Calculated properties

Q: What does PBE give for the (11-20) surface of Cd2SeTe (R3m) (8.9 Å film)?
A: The calculated band gap is 1.4 eV.

Q: What does GW (G0W0 from PBE) give for ilmenite-type magnesium metasilicate?
A: The calculated band gap is 8.8 eV.
When MgSiO3 (enstatite, Pbca) is measured, the band gap is 8.8 eV (300 K, normal-incidence specular reflectance).

Q: What does r2SCAN+D3(BJ) give for a two-dimensional crystal of paraguanajuatite (bismuth triselenide) (2L)?
A: The calculated band gap is 0.9 eV.
In experiments on Bi2Se3 (tetradymite-type layered, R-3m), the optical gap is 0.82 eV (few layers, film, 2 layers, optical absorption).

Task: estimate the r2SCAN+D3(BJ)-ATM result for K$_5$Ba$_2$Sb$_3$ (I4/mmm).
Answer: calculated band gap 0.9 eV

Task: estimate the LAK result for the diamond cubic elemental silicon (111) surface (film thickness: 6.3 Å, termination: H).
Answer: calculated band gap 2.0 eV
Measurements on bulk Si (cubic, Fd-3m) find a band gap of 1.12 eV (298 K).

Task: estimate the r2SCAN result for the (10-10) surface of Pd6GeSi2 (P-62m) (5.7 Å film).
Answer: calculated band gap 0.0 eV

Q: What does LDA (VWN) give for a two-dimensional crystal of PbBr$_2$ (lead dibromide) (P6$_3$mc) (3L)?
A: The calculated band gap is 2.4 eV.
Experimentally, bulk PbBr2 (Pnma) has a band gap of 4.1 eV (8 K, two-photon excitation spectroscopy).

Task: estimate the HSE06@PBE result for the Be$_3$ZnO$_4$ (010) surface (Amm2) (slab thickness = 17.0 Å).
Answer: calculated band gap 4.2 eV

Task: estimate the rev-vdW-DF2 result for a two-dimensional crystal of ordered W$_{0.5}$Mo$_{0.5}$S$_2$ (Pmma) (1-layer-thick film).
Answer: calculated band gap 1.8 eV
In experiments on W0.5Mo0.5S2 (alloy, P63/mmc), the band gap is 2.2 eV (1 layer, 300 K, scanning tunnelling spectroscopy).

Q: What does HSE06@PBE give for the Cd$_2$HgS$_2$Se (010) surface (Cm) (slab thickness = 6.2 Å)?
A: The calculated band gap is 2.2 eV.

Q: What does PBE+D3(BJ) give for the (11-20) surface of AgInSe2 (P3m1) (8.6 Å film)?
A: The calculated band gap is 0.8 eV.
Measurements on bulk AgInSe2 (chalcopyrite, I-42d) find a band gap of 1.24 eV.

Task: estimate the HSE06 result for pyrite-type RuS2 (Pa-3).
Answer: calculated band gap 1.8 eV
In experiments on RuS2 (Pa-3), the band gap is 1.3 eV.

Task: estimate the LDA result for TiZrNTe2 (R3m).
Answer: calculated band gap 0.0 eV

Task: estimate the HSE06@PBE result for a two-dimensional crystal of WMoS$_2$Se$_2$ (Pm) (2L).
Answer: calculated band gap 1.7 eV
In the lab, WMoS2Se2 (alloy, P63/mmc) shows an optical gap of 1.74 eV (nanostructure, UV-Vis absorbance).

Task: estimate the PBE+D2 result for a two-dimensional crystal of TiMoSe$_4$ (Pmma) (4L).
Answer: calculated band gap 0.0 eV

Task: estimate the r2SCAN result for LaScNb$_2$O$_8$ (Cm).
Answer: calculated band gap 3.3 eV

Q: What does r2SCAN give for ZrGeTe$_4$ (Cmc2$_1$)?
A: The calculated band gap is 0.4 eV.
As measured, it has a band gap of 0.5 eV (photoresponse onset).

Q: What does r2SCAN give for Ti4PdPt3Sn4 (P-43m)?
A: The calculated band gap is 0.8 eV.

Task: estimate the PBEsol result for the (110) surface of YPbPS (P4/mmm) (8.6 Å film).
Answer: calculated band gap 0.0 eV

Task: estimate the r2SCAN+rVV10 result for NaCl-type gallium(III) nitride.
Answer: calculated band gap 1.1 eV
As measured, GaN (P63mc) has a band gap of 3.42 eV (direct).

Task: estimate the PBEsol result for the (10-10) surface of wurtzite GaP (P63mc) (13.2 Å film).
Answer: calculated band gap 1.2 eV
As measured, GaP (P63mc) has a band gap of 2.19 eV (nanostructure, film, 10 K, photoluminescence excitation).

Q: What does HSE06@PBE give for R-niobia?
A: The calculated band gap is 4.2 eV.
Measurements on Nb2O5 (phase not stated) find a band gap of 3.4 eV (approximate).

Task: estimate the revPBE result for a (10-10) film of PtSb (about 11 Å thick, with Sn for the outermost Sb).
Answer: calculated band gap 0.0 eV

Task: estimate the HSE06 result for In$_6$PN$_5$ (P31m).
Answer: calculated band gap 0.6 eV